{"compound": "L12 Pd3Fe", "space_group": "Pm-3m", "system": "at 2.5 GPa", "method": "r2SCAN-L", "volume per atom [Å³ per atom]": 14.4}
{"compound": "Mo3RuIrPt", "space_group": "Amm2", "system": "-2.4% uniaxial strain along [001]", "method": "DFT (r2SCAN)", "volume per atom [Å³ per atom]": 14.8}
{"compound": "Ga2In2PSb3", "space_group": "P3m1", "method": "optPBE-vdW", "volume per atom [Å³ per atom]": 31.3}
{"compound": "Pd3V", "space_group": "P63/mmc", "system": "biaxial ε_∥ = +1.5%, (0001) plane", "lab value": "unstrained Pd3V (I4/mmm): volume = 14.34 Å³/atom (diffraction)", "method": "MEAM (force field)", "volume per atom [Å³ per atom]": 14.7}
{"compound": "AlAgS2", "space_group": "P3m1", "lab value": "volume = 18.14 Å³/atom (diffraction)", "method": "hybrid DFT (HSE06)", "volume per atom [Å³ per atom]": 18.4}
{"compound": "Al3CuP2S2", "space_group": "P-4m2", "method": "hybrid DFT (HSE06)", "volume per atom [Å³ per atom]": 19.6}
{"compound": "Bi2Hf5N3", "space_group": "R-3m", "method": "DFT-PBEsol", "volume per atom [Å³ per atom]": 15.9}
{"compound": "SrPtSbAs", "space_group": "Cm", "method": "PET-OMAD-S (machine-learned potential)", "volume per atom [Å³ per atom]": 24.1}